We ran DFT (LDA) on SiBr$_4$ (silicon tetrabromide) (P2$_1$/c) and found that its cell volume per atom is 30 Å³ per atom. Experiment gives it a volume of 33.91 Å³/atom (147 K, diffraction).

When a sheet of InS (-1% biaxial strain in its plane) is calculated with PW91, the hole effective mass m$_h$* harmonically averaged over directions is 0.602 m_0, the E(ε) − E(0) is 1.175 meV atom⁻¹ and the mean in-plane 2D stress (positive = tensile) is -0.365 N/m.

When Y2HfGeO7 (Cm) is calculated with DFT-PBE, the theoretical bandgap is 4.5 eV.

When CdSnS$_3$ (R32) is calculated with SevenNet-0 (machine-learned potential), the cell volume per atom is 23 Å³ per atom.